Simulation summary

When germanium(II) oxide (GeO) (Pmn2_1) is calculated with MS2, the harmonic average of the effective mass of holes over crystal directions is 0.500 m₀.
We ran r²SCAN on ThAu (Cmcm) (ε_biax = +1.5% in the (001) plane) and found that its lattice parameter a is 3.909 Å, its unit-cell parameter b is 11.99 Å, its unit-cell edge length c is 4.503 Å, its density is 13.50 g/cm³, its mean nearest-neighbour distance is 3.007 Å and its min. Au–1NN distance is 2.910 Å.
We ran LDA on InGaSSe (R3m) (uniaxial strain ∥ [11-20]: +3%, transverse dimensions constant) and found that its harmonic average of the effective mass of holes over crystal directions is 0.167 m₀.
We ran GGA-PBEsol on zinc metasilicate (ZnSiO3) (R32) (uniaxial strain ∥ [0001]: -3%, transverse dimensions constant) (remark: doubtful) and found that its harmonic average of the effective mass of holes over crystal directions is 1.264 m₀.
We ran r²SCAN+rVV10 on LaYCr2O6 (R3) and found that its total magnetic moment per atom is 0.0 μB per atom.
We ran PET-OMAD-S (machine-learned potential) on Na6SiWO8 (P2) (-1% biaxial strain in the (100) plane) and found that its strain energy E_s is 1.007 meV/atom and its average in-plane stress (tensile positive) is -1.395 GPa.
We ran GGA-PBEsol on MoVP2 (Imm2) (at the lattice parameters of NbVP2) and found that its computed energy band gap is 0.0 eV.
We ran GGA-PBEsol on yttrium orthoaluminate (YAlO3) (R-3c) and found that its average volume per atom is 10 Å3/atom. As measured, YAlO3 (P63/mmc) has a volume of 12.34 Å³/atom (diffraction).
We ran r²SCAN on tantala (Ta2O5) (Cmmm) and found that its computed energy band gap is 2.6 eV. As measured, Ta2O5 (phase not stated) has a band gap of 4.2 eV (300 K).
When NiO (F-43m) is calculated with GGA-PBE, the total magnetic moment per atom is 0.8 μB per atom.
We ran GGA-PBEsol on ordered Hf0.5Zr0.5N (P-6m2) (under uniaxial strain of +0.8% in the [1-100] direction) and found that its lattice parameter a is 3.159 Å, its unit-cell edge length c is 5.405 Å, its density is 10.64 g/cm³, its mean nearest-neighbour distance is 2.255 Å, its min. N–1NN distance is 2.249 Å and its longest N–X distance (X = first-shell neighbor) is 2.288 Å.
We ran PBE+D3(BJ) on HfPtSe4 (P2/m) (ε_biax = +1.5% in the (100) plane) and found that its longest Hf–X distance (X = first-shell neighbor) is 2.684 Å and its out-of-plane strain ε_⊥ for the (100) orientation is -1.490 %.
When PbPd2O3 (Cmmm) is calculated with GGA-PBEsol, the computed energy band gap is 0.0 eV.
When a two-dimensional (2D) nanosheet of GeSb2Se4 is calculated with GGA-PBEsol, the mean nearest-neighbour distance is 2.755 Å, the vertical height h between the lowest and highest atoms is 10.29 Å, the lattice parameter a is 3.942 Å and the avg. 1NN shell distance (Se site) is 2.857 Å.
We ran HSE06@PBE on BaSrZrSnO6 (F-43m) (+1.6% (001) biaxial strain, out-of-plane dimension fixed) and found that its computed energy band gap is 5.8 eV.
When Sr3Ti2SnO9 (P4/mmm) is calculated with MACE-MPA-0 (machine-learned potential) (remark: without LO-TO splitting), the highest phonon wavenumber at q = 0 (without LO–TO splitting) is 751 cm-1.